| compound | symmetry | theory | remark | result | experiment |
|---|---|---|---|---|---|
| orthorhombic Co2SiO4 | Pnma | PBE0 | - | Co spin moment 2.63 Bohr magnetons | ordered moment = 3.9 μB (for Co, 4.2 K, Co1 (4a) site, neutron diffraction) |
| Co2TiSi | Fm-3m | LAK | - | Co spin moment 1.35 Bohr magnetons; Ti spin moment 0.32 Bohr magnetons | - |
| Heusler Co2FeGa | - | DFT (PBE) | - | Co spin moment 1.22 Bohr magnetons; Fe spin moment 2.77 Bohr magnetons | - |
| B20 CoSi | P213 | HSE06+D3 | - | Co spin moment 1.15 Bohr magnetons | - |
| perovskite KCoF3 | - | RPBE | - | Co spin moment 2.54 Bohr magnetons | ordered moment = 3.3 μB (perovskite, for Co) |
| cubic Co2VGa | Fm-3m | BEEF-vdW | - | Co spin moment 0.99 Bohr magnetons; V spin moment 0.13 Bohr magnetons | - |
| Heusler Co2TiSn | Fm-3m | DFT (LDA) | - | Co spin moment 0.85 Bohr magnetons; Ti spin moment 0.01 Bohr magnetons | ordered moment = 1.03 μB (for Co, Moment per Co) |
| trirutile CoSb2O6 | - | PBE+D3 | D3 may have made this false | Co spin moment 2.48 Bohr magnetons | ordered moment = 3.3 μB (for Co, give or take 0.2, extrapolated to 0 K, by neutron diffraction) |